compound, symmetry, system, method, remark, result, experiment
demicheleite-(Cl) (BiSCl), Pnma, "Sb substituting for S, 1 in 8", PBE+D3(BJ), -, net spin magnetic moment per cell 0.999 μB; largest single-site spin moment (m_max) 0.166 μB, -
(110) fluorite-type cobalt disilicide surface, #225, 3.8 Å film, DFT-PBEsol, -, surface formation energy 1.87 J m-2, -
(001) rock-salt zirconium nitride surface, #225, 11.5 Å film, DFT-PBE, -, density of states N(E) averaged over approximately EF ± 0.2 eV 0.341 states/eV per atom, -
Hf2ZrS6, C2/m, "sheet, 1 layer", DFT-r2SCAN, -, electron affinity 5.20 eV, -
tetragonal perovskite strontium hafnate, -, -, DFT-PBEsol, -, atomic volume 13.5 Å³/atom, -
(010) ordered Sc0.5In0.25Al0.25N surface, #12, 7.9 Å film, DFT-PBE, -, surface formation energy 2.05 J m-2, -
ordered Ga0.4Al0.6P, #8, "neutral gallium vacancy (site 1 of 2), 30-atom cell", DFT-PBEsol, "doubtful: the moment doesn't fit the electron count, so bands are partly filled on this k-mesh", net spin magnetic moment per cell 1.375 μB; largest single-site spin moment (m_max) 0.192 μB, -
ordered GaAl0.5In0.5O3, #146, -, DFT-PBE, -, calculated band gap 2.41 eV, -
geikielite (magnesium titanate), -, -, SevenNet-l3i5 (machine-learned potential), -, atomic volume 10.5 Å³/atom, volume = 10.25 Å³/atom (diffraction)
SnGeS3Se, C2/m, -, DFT-r2SCAN, -, calculated band gap 0.47 eV, -
(100) MnFeB2 surface, #31, 8.9 Å film, DFT-PBEsol, -, total magnetic moment per atom 0.78 Bohr magnetons per atom, -
NiSi, -, "(001) film, about 11 Å thick, with Pt for the outermost Ni", DFT-PBEsol, -, ⟨dNN⟩ 2.278 Å; height difference Δz between the highest and lowest atoms 10.20 Å; nearest-neighbour distance from a substitution site to the rest of the slab 2.386 Å, -
(0001) hcp magnesium surface, -, 10.3 Å film, PET-MAD-S 1.6 (machine-learned potential), -, surface formation energy 0.64 J m-2, Mg (P63/mmc): mean surface energy = 0.79 J/m²
3R-tungsten disulfide, #160, -, rVV10, -, calculated band gap 0.85 eV, optical gap = 2.07 eV (3R)
cubic tungsten trioxide, -, "fluorine dopant on an oxygen site, 1 in 24", DFT-PBEsol, doubtful, substitution energy -1.49 eV, -
ordered Ge1.5Si1.5N4, #6, -, PET-OMAD-S (machine-learned potential), -, atomic volume 11.4 Å³/atom, -
zinc-blende aluminum antimonide, -, "neutral antimony vacancy, 32-atom cell, Sb-rich", DFT (LDA), -, formation energy E_f 3.87 eV, -
Mg2SnSiN4, I-4, "(100) surface, 7.1 Å film", PBE+D3, doubtful: it includes the strain energy of another functional's geometry, surface formation energy 3.13 J m-2, -
LiAu3, -, "(111) surface slab, about 9 Å thick, with Hg for the outermost Au", vdW-DF-C09, doubtful, vacuum work function 3.47 eV, -
ordered Rb0.5K0.5Cl, #166, -, DFT-PBE, -, calculated lowest direct band-gap energy E_dir 5.156 eV, -
CeLaTeI2, #160, "free-standing 2D crystal, 2 layers", PBE+D3(BJ), -, ⟨dNN⟩ 3.166 Å; height difference Δz between the highest and lowest atoms 18.66 Å; average layer-to-layer distance 10.96 Å, -
BaPbNb2O6, #123, "neutral oxygen vacancy (2-fold site), 40-atom cell, from the pure elements", DFT-PBE, doubtful: it includes the strain energy of another functional's geometry, formation energy E_f 4.27 eV, -
Zn2SnGeO6, C2/m, -, DFT-PBEsol, -, volumetric mass density 6.053 g/cm³; ⟨dNN⟩ 1.915 Å; cell parameter a 11.54 Å; unit cell dimension b 3.110 Å; unit-cell edge length c 6.606 Å; lattice parameter β (conventional cell) 104.7 deg, -
HfPtS4, #10, "free-standing 2D crystal, 3 layers", DFT-PBEsol, "doubtful: the cells may differ in a second way, such as a distortion that only some of them made, so their differences needn't come from the stated change", electron affinity 5.29 eV, -
(11-20) VTiCN surface, #160, 8.8 Å film, vdW-DF2, doubtful: it includes the strain energy of another functional's geometry, surface formation energy 2.35 J m-2, -
YNbO4, P2/c, -, DFT-PBEsol, without LO-TO splitting, highest optical phonon frequency at Γ 794 cm^-1, "YNbO4 (M fergusonite (monoclinic), C2/c): highest zone-centre phonon = 815 cm⁻¹ (powder, Raman-active modes only, Raman spectroscopy)"
epsilon-indium monoselenide, -, "free-standing 2D crystal, 1 layer", HSE06@PBE, -, calculated band gap 2.32 eV, "InSe (P-6m2): optical gap = 2.84 eV (film, 1 layer, 300 K, photoluminescence)"
(110) zinc-blende gallium antimonide surface, -, 10.8 Å film, PW91, -, ionization potential 4.51 eV, "ionisation energy = 4.76 eV (single crystal, (110) face, photoelectric threshold)"
ordered Sn0.625Ge0.375, #215, "arsenic dopant on a germanium site, 1 in 12", DFT-PBE, -, density of states N(E) averaged over approximately EF ± 0.4 eV 0.131 states/eV per atom, -
Ni4Al3Sn, #229, "neutral tin vacancy, 32-atom cell", DFT-r2SCAN, -, density of states N(E) averaged over approximately EF ± 0.4 eV 0.445 states/eV per atom, -
HfZrO4, C2/m, -, PBE+D3(BJ), -, electron effective mass 1.17 m_0, -
Cs2LiVO4, #36, -, r2SCAN+rVV10, doubtful, electron effective mass 4.02 m_0, -